DFT results

compound & symmetry & system & theory & result & measured \\
\hline
wurtzite zinc telluride & P63mc & uniaxially strained by +4.5% along [0001] & MN15-L & theoretical band gap Eg 1.58 eV & ZnTe (P63mc): band gap = 2.3 eV (nanostructure, micro-photoluminescence of single nanowires at room temperature) \\
tetragonal Al3 As2 Li1 Se2 & P-4m2 & - & PBEsol & c13 36.60 GPa; c33 68.42 GPa; c44 25.32 GPa; νH 0.292; longitudinal sound speed in the polycrystalline material 4.859 km s⁻¹; polycrystalline transverse sound velocity 2.632 km s⁻¹ & - \\
orthorhombic Be1 Hg1 S3 Zn1 & Imm2 & - & HSE06 & theoretical min. direct gap 2.375 eV & - \\
hexagonal ordered Sn0.5Ge0.5 & P-6m2 & - & AM05 & D(E) averaged from about 0.4 eV below to about 0.4 eV above EF 0.093 states/eV per atom & - \\
tetragonal Cu4 Nb1 & I4/m & - & MS2 & D(E) averaged from about 0.2 eV below to about 0.2 eV above EF 0.631 states/eV per atom & - \\
orthorhombic ordered YSc0.5In0.5N2 & Cmmm & (001) plane strained biaxially by -2.4% & r2SCAN & cell volume per atom 13.0 Å^3/atom & - \\
TiMoRu3Co3 & P4mm & - & revTPSS & D(E) averaged from about 0.2 eV below to about 0.2 eV above EF 1.115 states/eV per atom & - \\
Y3O4Br & P4/mmm & - & r2SCAN & heat of formation -3.53 eV atom⁻¹ & - \\